Computed values

According to r2SCAN+rVV10, Ag2CdCl4 [Fd-3m] has a cell volume per atom of 24.4 Å³/atom.
According to r²SCAN, LaMgPbSb [P4/nmm] has a cell volume per atom of 28.8 Å³/atom.
According to r²SCAN, YBi2MnO8 [C2/m] has a cell volume per atom of 14.0 Å³/atom.
At the r2SCAN+rVV10 level, Ba4CuGaSi2 [Amm2] shows a cell volume per atom of 31.8 Å³/atom.
According to r2SCAN+rVV10, Y2RuIn [P4/mmm] has a cell volume per atom of 22.9 Å³/atom.
At the optB86b-vdW level, Y2GeI2 [R-3m] shows a cell volume per atom of 32.0 Å³/atom.
According to PBE, CaAl2Ge2 [P-3m1] has a cell volume per atom of 21.9 Å³/atom. As measured, CaAl2Ge2 (P-3m1) has a volume of 21.68 Å³/atom (293 K, diffraction).
At the r²SCAN level, SrHI [P4/nmm] shows a cell volume per atom of 27.4 Å³/atom. Experiment gives it a volume of 26.91 Å³/atom (diffraction).
At the r²SCAN level, PbCN2 [Pnma] shows a cell volume per atom of 16.1 Å³/atom. Measurements on PbCN2 (Pna21) find a volume of 15.75 Å³/atom (diffraction).
According to r2SCAN+rVV10, Li2Ce4N4S3 [R-3m] has a cell volume per atom of 17.0 Å³/atom.
According to r2SCAN+rVV10, Pb5Cr2V2O16 [C2] has a cell volume per atom of 15.2 Å³/atom.
According to r²SCAN, NdRhCuGe2 [I-4m2] has a cell volume per atom of 17.9 Å³/atom.
According to PBEsol, Ca2NdMg4Ge4 [Immm] has a cell volume per atom of 21.9 Å³/atom.
At the r²SCAN level, RbAlW2O8 [P-3m1] shows a cell volume per atom of 16.8 Å³/atom.
According to r²SCAN, CuZnS2 [P-3m1] has a cell volume per atom of 18.3 Å³/atom.
According to r2SCAN+rVV10, LiAsTeO6 [P312] has a cell volume per atom of 10.9 Å³/atom.
At the r2SCAN+rVV10 level, ThCl2F2 [R-3m] shows a cell volume per atom of 24.8 Å³/atom.
At the r²SCAN level, LiSr2CuO4 [I4/mmm] shows a cell volume per atom of 13.1 Å³/atom.
At the r²SCAN level, Ca2PdAu [Fm-3m] shows a cell volume per atom of 22.6 Å³/atom.
At the r²SCAN level, ThSF2 [Pmmn] shows a cell volume per atom of 16.3 Å³/atom.
At the r2SCAN+rVV10 level, PaIn3 [Pm-3m] shows a cell volume per atom of 24.6 Å³/atom.
According to r²SCAN, ZnBe2O3 [Cc] has a cell volume per atom of 8.2 Å³/atom.
According to HSE06+D3, CsSb4O6I [P6/mmm] has a cell volume per atom of 22.7 Å³/atom.
According to r²SCAN, CoNiSi4 [P4/mmm] (without spin polarization) has a cell volume per atom of 12.6 Å³/atom.